Computed values

| Formula | Space group | Case | Functional | Remark | Calculated bandgap [eV] | lab value |
|---|---|---|---|---|---|---|
| RbLiZnO2 | C2/m, monoclinic | - | HSE06 | - | 3.86 | - |
| Ba2N2H | C2/c, monoclinic | (001) biaxial strain, ε = +1% | HSE06 | - | 0.00 | - |
| Li3BrCl2 | Imm2, orthorhombic | - | PBEsol+D3(BJ) | - | 5.06 | - |
| Ga5PAs2Sb2 | R3m, rhombohedral | - | rMS-RPBEl | - | 0.00 | - |
| Bi2S2Te | C2/m, monoclinic | uniaxial strain ε = -0.75% along [100] | N12 | - | 1.18 | - |
| Y2O2Se | P-3m1 | +2.4% biaxial strain in the (0001) plane | HSE06 | - | 3.40 | - |
| AgCuZnGeTe4 | I-4, tetragonal | (001) biaxial strain, ε = +0.75% | HSE06 | doubtful | 0.41 | - |
| ScTiP2 | I4_1/amd, tetragonal | - | r²SCAN+SOC | - | 0.00 | - |
| InGa5BP7 | R3m, rhombohedral | - | HSE12s | - | 0.70 | - |
| Zn2SnGeAs4 | I-4, tetragonal | - | r²SCANh+SOC | - | 0.83 | - |
| GaAl2P3 | P3m1, trigonal | external pressure of 0.5 GPa | HSE06 | - | 2.25 | - |
| PtSeSO8 | Cm, monoclinic | - | evGW0@r²SCAN | - | 5.04 | - |
| WVTe4 | R3m | on the lattice of WMoTe4 | HSEsol | - | 0.53 | - |
| Mg4HgSTe4 | R3m, rhombohedral | keeping the Cd4HgSTe4 lattice | HSE06 | - | 1.35 | - |
| Fe2PdAl3 | P-3m1 | - | HSE06 | - | 0.00 | - |
| BaV2O6 | C2/m, monoclinic | - | PBEsol+U | - | 3.15 | - |
| GeBiTe2Se | C2, monoclinic | (001) biaxial strain, ε = +0.5% | HSE06+D3(BJ) | - | 0.44 | - |
| Ga2S3 | Imm2 | +0.5% biaxial strain in the (001) plane | evGW0@r²SCAN | - | 3.22 | unstrained Ga2S3 (monoclinic, Cc): band gap = 3.05 eV (single crystal, 300 K, thermoreflectance) |
| BeZn3O4 | P-4m2 | - | DD-RSH-CAM | - | 4.71 | - |
| KAlSe2 | C2, monoclinic | - | HSE06 | - | 3.67 | - |
| MgBeSn2P2As2 | P1, triclinic | (001) biaxial strain, ε = +1% | DD-r²SCANH | - | 1.55 | - |
| Ni3SnN | Pm-3m | -3% biaxial strain in the (111) plane | PBEsol+DMFT | - | 0.00 | - |
| CsK2LaI6 | R3 | - | PBEsol | - | 3.35 | - |
| SrPbHgO2ICl | Cm, monoclinic | - | HSE06 | - | 3.51 | - |
| cubic double perovskite Cs2InBiCl6 | - | - | HSE06 | - | 1.91 | - |
| TaRuSb | F-43m, cubic | +3.6% strain along [001], no Poisson relaxation | HSE06 | - | 1.23 | - |
| Mo3SSe4Te | Cm | -2.4% biaxial strain in the (100) plane | r²SCAN+D3(BJ) | - | 0.92 | - |
| BaCaBeSb2 | Cmc2_1, orthorhombic | - | r²SCANh+SOC | - | 0.65 | - |
| SnCGeSi5 | Pmm2, orthorhombic | - | HISS | - | 0.00 | - |
| Rb2MgCdAs2 | P-4m2, tetragonal | - | LDA | - | 0.24 | - |
| Sc2BiTe | C2/m, monoclinic | - | HSE06 | - | 0.00 | - |
| Ga5As4Sb | R3m, rhombohedral | - | r2SCAN | doubtful: the gap is so narrow that the bands may be crossed or inverted | 0.04 | - |